formula, symmetry, system, theory, result, lab value
tetragonal NaMgSb, P4/nmm, -, r2SCAN+rVV10, V/N 27.1 A^3/atom, volume 27.57 Å³/atom (diffraction)
tsumoite (bismuth monotelluride), -, -, DFT-r2SCAN, theoretical density 7.71 g/cm3; energy relative to competing phases 3 meV/atom; E_coh 2.50 eV per atom; density of states at the Fermi energy 0.02 per eV per atom, density 8.23 g/cm³ (tsumoite)
tetragonal NaAlGe, P4/nmm, -, DFT-r2SCAN, ΔE_f -0.26 eV per atom, -
rhombohedral AlGePo, R-3m, -, r2SCAN+rVV10, net magnetization 0.00 μB/atom, -
trigonal NaLiB2C2N2H6, P-3m1, -, DFT-HSE06, net magnetization 0.00 μB/atom, -
cubic Sc3ZnC, Pm-3m, "wavelength: 633, thickness: 10", "r2SCAN, from the optical spectrum", Drude plasma frequency 2.36 eV, -
Ba2ZrTiO6, P4mm, -, r2SCAN with spin-orbit coupling, energy gap from the r2SCAN meta-GGA with spin-orbit interaction 2.89 eV, "Ba2ZrTiO6 (alloy, Pm-3m): band gap 3.3 eV (diffuse reflectance)"
tetragonal Tl2MgBr4, I4/mmm, -, r2SCAN+rVV10, V/N 31.7 A^3/atom, -
tetragonal BeAl2S4, I-4, -, DFT-r2SCAN, ΔE_f -1.24 eV per atom, -
tetragonal TiAu4, I4/m, -, DFT-r2SCAN, largest site-resolved magnetic moment 0.60 μ_B; magnetization 0.00 T; magnitude of the spin polarisation of the Fermi-level density of states 0.0 %; energetic preference for ferromagnetism over the lowest-lying alternative ordering -17 meV per magnetic atom, -
rhombohedral Na4HgBi2, R-3m, -, optB88-vdW, V/N 35.6 A^3/atom, -
Sb2PoTe2, R-3m, -, r2SCAN+rVV10, V/N 33.5 A^3/atom, -
orthorhombic BaBiO2I, Cmcm, -, DFT-r2SCAN, ΔE_f -2.02 eV per atom, -
hexagonal NaCuS, P63/mmc, -, "an independent-particle absorption spectrum (r2SCAN+rVV10, shifted to HSE06's gap)", double refraction for 589 nm light 0.495; index of refraction at 589 nm 2.53; calculated absorption onset relative to the band gap 0.01 eV, -
rhombohedral SnSb2Te, R-3m, no spin, r2SCAN+rVV10, theoretical density 6.79 g/cm3; E_coh 2.94 eV per atom; density of states at the Fermi energy 0.214 per eV per atom, -
hexagonal SrTlSn, P63mc, -, DFT-r2SCAN, ρ(300 K) 66.0 μΩ cm, -